CdZn5S3Se3 (No. 156); GGA-PBEsol (remark: doubtful); static dielectric constant 10.1
W2MoS4Se2, Fe substituting for W (next to 6 S) in a sheet, 16.7% Fe; HSE03 (remark: doubtful: the run may have ended in a false, metastable or unconverged electronic or spin state); electron affinity 4.88 eV
Ta5VC6(100) surface (No. 12), 13.2 Å thick film; GGA-PBEsol (remark: doubtful: it includes the strain energy of another functional's geometry); surface energy 1.52 J/m²
rhombohedral BiFeO3, neutral antisite bismuth on the iron sublattice, 30-atom simulation cell, with respect to the elemental phases; optB88-vdW (remark: doubtful: it includes the strain energy of another functional's geometry); formation energy 3.10 eV
zincblende SnGe(110) surface, slab thickness 4.4 Å, H-passivated; AM05; electron affinity 3.25 eV
Pd6GeSi2(10-10) surface (No. 189), 22.7 Å thick film; r2SCAN meta-GGA; work function 4.67 eV
Nb6B3C (No. 38); GGA-PBEsol; formation energy -0.61 eV per atom
Ga2TeSe (No. 164); PBEsol+SOC; calculated smallest direct gap 0.244 eV [experiment: GaTe0.5Se0.5 (alloy, monoclinic, C2/m): band gap 1.8 eV (nanostructure, photoluminescence)]
Li3GaAl2O6 (No. 12), neutral antisite lithium on the aluminum sublattice, 36-site supercell; GGA-PBEsol; mean outward shift of the defect site's first shell of neighbours 0.114 Å; largest shift of a host atom 0.145 Å
ZrTa5C6 (P-3m1); PET-MAD-S 1.6 (machine-learned potential); shear modulus (Hill average) 146.4 GPa; Young's modulus (Hill average) 367.6 GPa; elastic constant C11 440.4 GPa; elastic constant C12 137.9 GPa; elastic constant C13 181.7 GPa; elastic constant C33 369.3 GPa
CrSi2-type HfSn2(0001) surface, 10.1 Å thick film; GGA-PBEsol; surface energy 1.37 J/m²
NiP2, slab cut parallel to the (001) plane, about 14 Å thick, with selenium in place of the outermost phosphorus; GGA-PBEsol; mean distance to the nearest neighbour 2.214 Å; height between the outermost atoms 12.45 Å; distance from a replaced site to the nearest atom of the rest of the film 2.304 Å
Mg2AsI(11-20) surface (No. 160), 4.4 Å thick film; DFT-LDA; calculated band gap 1.78 eV
BeTe (F-43m), (110) surface, 17.8 Å film; GGA-PBE; ionization potential 5.18 eV
HfTiN2(001) surface (No. 59), 15.8 Å thick film; DFT-LDA (remark: doubtful: it includes the strain energy of another functional's geometry); surface energy 3.05 J/m²
chalcopyrite CdGeAs2(110) surface, 4.2 Å thick film; GGA-PBE; electron affinity 4.33 eV
GaNO4 (No. 82), germanium substitutional on gallium, 1 in every 4 substituted; HSE06@PBE (remark: doubtful); calculated widest gap near the Fermi level 2.900 eV
LaB12Pb (No. 123), neutral boron vacancy defect (site 2 of 3), 28-site supercell; DFT-LDA; density of states within about 0.4 eV of the Fermi level 0.145 states/eV per atom
SnSi3 (No. 187), neutral silicon vacancy defect (next to 1 Si and 3 Sn), 32-atom cell, Si-rich growth conditions; LAK (remark: doubtful: it includes the strain energy of another functional's geometry); formation energy 1.28 eV
CoCu2(110) surface (No. 12), 9.4 Å thick film; GGA-PBEsol; density of states within about 0.2 eV of the Fermi level 0.964 states/eV per atom; spin polarisation near the Fermi level -65.59 %; largest spin moment on one atom 1.849 μB
Bi2TeSe (No. 156); GFN1-xTB (tight binding); elastic constant C44 23.93 GPa
monoclinic GaAlO3 (C2/m), (001) surface, 22.2 Å film; GGA-PBEsol; electron affinity 4.76 eV
Pb2ScTaO6 (No. 38), neutral antisite tantalum on the lead sublattice, 30-site supercell; GGA-PBE; mean outward shift of the defect site's first shell of neighbours -0.197 Å; largest shift of a host atom 0.769 Å
BC2N(110) surface (No. 17), 5.1 Å thick film; MACE-MPA-0 (machine-learned potential); surface energy 1.41 J/m²
Mg2HgZnSe4(010) surface (No. 8), 4.2 Å thick film; GGA-PBEsol; ionization potential 6.06 eV
W(110) surface (No. 229), 4.5 Å thick film; WC; work function 4.67 eV [experiment: work function 5.25 eV (bcc, (110) face, thermionic emission)]
ZnGa2S4 (No. 166), two-dimensional structure, thickness 1 layer; r2SCAN+D3(BJ); cleavage energy 0.27 J/m²
BaSrSi4 (P-3m1), Bi substituting for Si (site 1 of 2), 1 in 16; RPBE; density of states within about 0.4 eV of the Fermi level 0.274 states/eV per atom
TiFeB2(100) surface (No. 31), 9.1 Å thick film; AM05 (remark: not the ground state); density of states within about 0.2 eV of the Fermi level 0.607 states/eV per atom; spin polarisation near the Fermi level -8.33 %; largest spin moment on one atom 1.110 μB
kawazulite (Bi2SeTe2); PBE+D3(BJ); volume 31.7 Å³ per atom
tetragonal rutile SnO2(100) surface, 4.8 Å thick film; PBE+D3(BJ) (remark: doubtful: it includes the strain energy of another functional's geometry); surface energy 1.44 J/m²
Cu4TiS4(001) surface (No. 121), 5.3 Å thick film; GGA-PBE; mean distance to the nearest neighbour 2.222 Å; distance between the film's outermost nuclei 2.931 Å; shortest distance between two atoms 2.144 Å